Computed values

| crystal | symmetry | system | method | remark | WF [eV] | experimental value |
|---|---|---|---|---|---|---|
| Hf2ReZn(110) surface | Fm-3m | 6.9 Å thick layer | PBEsol | - | 4.4 | - |
| CoNiGeSi(010) surface | Pmn2_1 | 5.3 Å thick layer | r2SCAN | - | 4.8 | - |
| TiWO4 | I-4m2 | (100) surface, 3.9 Å film | AM05 | - | 4.0 | - |
| ordered Hf0.25Zr0.75N(11-20) surface | P-6m2 | 4.7 Å thick layer | vdW-DF | - | 3.1 | - |
| ZrWSi(010) surface | Ima2 | 6.2 Å thick layer | PW91 | - | 3.0 | - |
| PtNiSi2(010) surface | Pmn2_1 | 10.7 Å thick layer | PBEsol | - | 4.9 | - |
| NbSnS4 | C2/m | freestanding sheet, 2L | LDA | - | 5.9 | - |
| CuSe(110) surface | F-43m | 3.8 Å thick layer | r2SCAN | - | 5.8 | - |
| CoSe | P63/mmc | (10-10) surface, 9.2 Å film | PBEsol | - | 5.0 | - |
| L11 NiCu(11-20) surface | R-3m | 8.6 Å thick layer | RPBE | doubtful | 4.0 | - |
| CoSi2 | - | (111) film, about 9 Å thick | PBE | - | 5.2 | - |
| Nb3Sn | - | (111) thin film, thickness t ≈ 7 Å | PBE | - | 4.8 | - |
| 2H-TaS2 | - | freestanding sheet, 1 monolayer | PW91 | - | 5.9 | TaS2 (P63/mmc): work function 5.6 eV |
| C54 TiSi2(010) surface | Fddd | 6.2 Å thick layer | AM05 | - | 4.5 | TiSi2 (Fddd): work function 3.95 eV |
| WN | P63mc | (10-10) surface, 10.0 Å film | PBEsol | doubtful: the cells may differ in a second way, such as a distortion that only some of them made, so their differences needn't come from the stated change | 4.9 | WN (phase not stated): work function 5 eV |
| Mg2Zn | C2/m | (001) surface, 21.3 Å film | LDA | - | 3.0 | - |
| GeSSe | P3m1 | freestanding sheet, 3L | PBE+D3 | doubtful | 6.0 | - |
| white tin (Sn) | - | (100) face, 8.7 Å thick layer | r2SCAN+SOC | - | 4.3 | work function 4.4 eV ((100) face) |
| Hf2SSe2Te | Cm | sheet, 2 layers | rev-vdW-DF2 | - | 5.1 | - |
| HfZr2Ni3Al3(010) surface | Amm2 | 11.9 Å thick layer | PBE | - | 3.7 | - |
| L12 Ni3Fe(111) surface | - | 4.0 Å thick layer | PBEsol | - | 5.1 | - |
| Mg2PtAg | P4/mmm | (110) surface, 4.4 Å film | PBEsol | - | 3.8 | - |
| rutile MoO2(001) surface | P4_2/mnm | 6.4 Å thick layer | PBEsol | - | 4.7 | MoO2 (P21/c): work function 5.9 eV (photoemission spectroscopy) |
| GaAl2(001) surface | I4/mmm | 11.7 Å thick layer | SCAN | - | 4.4 | - |
| MnNiTe2(10-10) surface | P-3m1 | 10.4 Å thick layer | PBEsol | - | 4.6 | - |
| Ca2InN(001) surface | Cmcm | 7.5 Å thick layer | r2SCAN | - | 3.2 | - |
| face-centered cubic Al(110) surface | - | 12.8 Å thick layer | rSCAN | - | 4.3 | work function 4.28 eV (fcc, (110) face) |
| ordered TiSi0.5Ge0.5(010) surface | P-6m2 | 7.0 Å thick layer | PBEsol | - | 3.5 | - |
| ordered W0.5Mo0.5Si2(010) surface | Cmmm | 15.6 Å thick layer | PBEsol | - | 4.5 | - |
| CrBr2 | C2/m | freestanding sheet, 4L | LDA | not the ground state | 4.9 | - |
| TiMoN | I41md | (110) surface, 4.4 Å film | optB88-vdW | - | 3.9 | - |
| LiRuGa2 | - | (110) thin film, thickness of about 11 Å, with substitution of the outermost Ga by In | PBE | - | 4.2 | - |